First-principles data

Q: What does r2SCAN+D3(BJ) give for tetragonal BiAsF₁₀ (No. 83)?
A: The electron effective mass is 1.33 m_e.

Task: estimate the LDA+U result for a two-dimensional crystal of CdCl2-type nickel(II) chloride (number of layers: 1).
Answer: valence band maximum below the vacuum level 7.72 eV

Q: What does rev-vdW-DF2 give for the (110) facet of tetragonal BiPdHf (No. 107) (thickness t = 14.3 Å)?
A: The calculated energy gap is 0.00 eV.

Q: What does PBE+D3(BJ) give for a sheet of InSbTe3 (R3m) (2 layers)?
A: The avg. NN distance r_NN is 2.980 angstrom, the vertical height h between the lowest and highest atoms is 16.92 angstrom and the average layer spacing d_avg is 9.812 angstrom.

Task: estimate the r2SCAN result for Sc3Al2N5 (C2/m).
Answer: calculated energy gap 1.04 eV

Q: What does rSCAN give for neutral Al(Rh) in cubic Al₄RhRu₃ (No. 229) (supercell of 32 atoms) (remark: doubtful)?
A: The N(E) within ~0.4 eV of E_F is 0.595 states/eV per atom.

Q: What does SCAN give for neutral V(C) in rocksalt hafnium carbide (No. 225) (32-atom supercell, Hf-rich conditions) (remark: doubtful: it includes the strain energy of another functional's geometry)?
A: The formation energy E_f is -0.61 eV.

Task: estimate the r2SCAN+D3(BJ)-ATM result for a two-dimensional crystal of monoclinic LuYCl₆ (No. 5) (4 ML).
Answer: calculated energy gap 5.27 eV

Task: estimate the PBE+D3(BJ) result for trigonal HfTe₂ (hafnium ditelluride) (No. 164).
Answer: N(E) within ~0.4 eV of E_F 0.289 states/eV per atom

Q: What does r2SCAN give for Ta3Nb3As5P (Cm)?
A: The calculated energy gap is 0.00 eV.

Q: What does r2SCAN give for monoclinic ordered Sn₀.₂Si₀.₃Ge₀.₅ (No. 5) (remark: doubtful: it includes the strain energy of another functional's geometry)?
A: The formation energy is 0.04 eV/atom.

Q: What does PBE give for the (100) facet of orthorhombic ordered Ta₀.₅Nb₀.₅P (No. 44) (thickness t = 10.0 Å)?
A: The surface energy σ is 2.69 J m-2.

Q: What does PBE give for a (001) surface slab of AuSr₂C (~10 Å thick)?
A: The workfunction is 2.85 eV.

Task: estimate the PW91 result for cubic ordered Sn₀.₃₇₅Si₀.₁₂₅Ge₀.₅ (No. 215).
Answer: volume 28.3 Å³/atom

Task: estimate the r2SCAN result for a (001) surface slab of VB (vanadium monoboride) (approx. thickness 9 Å, Ta instead of the outermost V).
Answer: N(E) within ~0.2 eV of E_F 0.349 states/eV per atom

Q: What does PBE give for neutral V(Sb) in tetragonal ordered GaP₀.₅Sb₀.₅ (No. 115) (supercell of 32 atoms)?
A: The mean outward relaxation of the nearest neighbours around the defect is -0.460 angstrom and the maximum change in position of a host atom is 0.673 angstrom.

Q: What does PBEsol give for neutral V(B) in a sheet of BN (boron nitride) (biaxial ε_∥ = +1.6%, cell size 32 atoms, N-rich chemical potentials)?
A: The formation energy E_f is 7.46 eV.

Task: estimate the rev-vdW-DF2 result for orthorhombic NbTiSi₄ (No. 38).
Answer: calculated energy gap 0.00 eV

Q: What does PBE give for neutral Pdᵢ in orthorhombic PdSr₂O₃ (No. 71) (pure-element reservoirs, 30-atom supercell)?
A: The formation energy E_f is 3.20 eV.

Task: estimate the r2SCAN+SOC result for the (100) facet of tetragonal Al₃AgLa (No. 107) (thickness t = 10.9 Å) (remark: doubtful: it includes the strain energy of another functional's geometry).
Answer: surface energy σ 1.22 J m-2

Q: What does PBE give for monoclinic SiC (silicon carbide) (No. 6)?
A: The mean C–neighbor distance (4 nearest neighbors) is 1.851 angstrom.

Q: What does PBEsol give for the (110) facet of orthorhombic PtCs₂H₃F₃ (No. 42) (thickness t = 6.2 Å)?
A: The electron affinity (EA) is 2.74 eV.

Q: What does PBEsol give for neutral V(N) in ε-tantalum nitride (No. 189) (supercell of 36 atoms)?
A: The N(E) within ~0.4 eV of E_F is 0.190 states/eV per atom.

Task: estimate the RPBE result for N(C) (next to 1 Mo and 3 Si) in hexagonal MoSiC₂ (No. 186) (N doping level: 25%).
Answer: N(E) within ~0.4 eV of E_F 0.506 states/eV per atom

Q: What does PBEsol give for Ni(Al) (site 1 of 2) in monoclinic ordered Ga₀.₅Al₀.₅P (No. 8) (biaxial ε_∥ = +0.8% in (001) ({311} in cubic indices), 25% Ni)?
A: The cell parameter a is 12.89 angstrom, the length of lattice vector b is 3.891 angstrom, the lattice constant c is 6.513 angstrom, the mean distance between the dopant and its 4 nearest neighbours is 2.207 angstrom and the ΔV_atom/V_atom is -2.280 %.

Task: estimate the PBE+D3(BJ) result for neutral V(W) (next to 6 Se) in hexagonal WSSe (No. 187) (pure-element reservoirs, 24-atom supercell).
Answer: formation energy E_f 4.78 eV

Task: estimate the r2SCAN result for a (110) surface slab of Na₂Se (sodium selenide) (approx. thickness 10 Å, Ag instead of the outermost Na).
Answer: valence band maximum below the vacuum level 5.71 eV

Task: estimate the PET-OMAD-S (machine-learned potential) result for Mo(Ru) in orthorhombic Ga₄CuRu (No. 47) (on 1 of 4 sublattice sites).
Answer: substitution energy E_sub 1.34 eV

Experiment gives Mn2AlB2 (Cmmm) a = 2.92, b = 11.061, c = 2.896 Å (powder XRD, on the paper's own axes).
Q: What does PBEsol give for Mn2AlB2 MAB phase (Cmmm)?
A: The cell parameter a is 2.872 angstrom, the length of lattice vector b is 11.00 angstrom, the lattice constant c is 2.799 angstrom, the D_calc is 5.956 g cm⁻³, the avg. NN distance r_NN is 1.991 angstrom and the shortest interatomic contact is 1.736 angstrom.

Task: estimate the HSE06 result for the (100) facet of tetragonal HfSiO₄ (hafnium silicate) (No. 113) (thickness t = 9.0 Å).
Answer: electron affinity (EA) 2.19 eV

Q: What does HSE06 give for monoclinic Bi₄Sb₂Te₉ (No. 12)?
A: The calculated smallest valence-to-conduction band gap at the same k-point is 0.693 eV.

Task: estimate the PBEsol result for the (0001) facet of beta-silicon nitride (thickness t = 7.3 Å).
Answer: valence band maximum below the vacuum level 5.83 eV